Calculated properties

According to PBE+U, Na2Ti7V2O19 in C2/m has a magnetic moment per atom of 0.1 μ_B/atom.

According to r2SCAN meta-GGA, La3Mg in Pm-3m (remark: doubtful: it includes the strain energy of another functional's geometry) has an E_f of 0.0 eV/atom.

At the DFT-LDA level, CdCl2 (cadmium chloride) in R-3m (uniaxial strain ε = +0.75% along [1-100]) shows an energy relative to the unstrained structure of 0.205 meV/atom and a σ (uniaxial, tension positive) of 0.374 GPa.

At the r2SCAN meta-GGA level, Ta2O5 (tantalum pentoxide) in Pmmn (uniaxial strain ε = -1.5% along [010]) shows a mean atomic volume of 14 A^3/atom. Experimentally, unstrained Ta2O5 (Pmmm) has a volume of 12.73 Å³/atom (diffraction).